At the PET-OMat-S (machine-learned potential) level, TaWC2 (tantalum tungsten carbide) (P4/mmm) shows a Voigt–Reuss–Hill shear modulus of 166.6 GPa, an E_Hill of 429.6 GPa, a single-crystal elastic constant C11 of 548.0 GPa, a single-crystal elastic constant C12 of 289.8 GPa, a single-crystal elastic constant C13 of 173.0 GPa and a single-crystal elastic constant C33 of 692.3 GPa.
According to PW91, Li2CdSiTe4 (I-4) has a hole eff. mass (directional harmonic avg.) of 0.432 m0.
At the r²SCAN level, Ti3IrSi4 (titanium iridium silicide) (Pm) ((001)-plane biaxial strain: -0.8%) shows a unit-cell parameter a of 4.876 Å, a lattice parameter b of 3.730 Å, a unit cell dimension c of 6.284 Å, a density of 6.514 g cm⁻³, a mean nearest-neighbour (NN) spacing of 2.461 Å and a shortest Ir–neighbor distance in the first coordination shell of 2.464 Å.
At the r²SCAN level, barium hydride (BaH2) (P4_2/mnm) shows a V/N of 25.1 Å³/atom. Measurements on BaH2 (Pnma) find a volume of 18.54 Å³/atom (diffraction).
At the optB88-vdW level, ScInO3 (scandium indium oxide) (R3c) (remark: doubtful: it includes the strain energy of another functional's geometry) shows a ΔHf of -2.80 eV/atom.
At the rev-vdW-DF2 level, ordered Ga0.5Al0.5BN2 (P3m1) (under 2 GPa) shows a unit-cell parameter a of 2.747 Å, a unit cell dimension c of 12.28 Å, a density of 3.607 g cm⁻³, a mean nearest-neighbour (NN) spacing of 1.689 Å, a shortest N–neighbor distance in the first coordination shell of 1.587 Å and a maximum first-shell bond length around nitrogen of 1.826 Å.
According to PBE+D3(BJ), HfSnS3Se (P3m1) has a V/N of 22.9 Å³/atom.
At the GGA-PBE level, CuAgBrI (R3m) (remark: doubtful) shows an average Cu-site bond length (6 nearest neighbors) of 3.195 Å.
At the GFN1-xTB (tight binding) level, Ti4CN3 (Pmmm) ((001)-plane biaxial strain: +3%) shows a V/N of 9.7 Å³/atom.
According to r²SCAN, Ga7P2As5 (R3m) has an electron band mass of 0.08 m0.
According to GGA-PBEsol, Hg2AsI (R3m) has a density of 7.491 g cm⁻³, a mean nearest-neighbour (NN) spacing of 2.675 Å, a unit-cell parameter a of 4.501 Å and an average distance from the Hg site to its first coordination shell of 2.584 Å.
According to LDA, BaMnGe (barium manganese germanide) (P4/nmm) has a magnetization M of 0.00 Bohr magnetons per atom.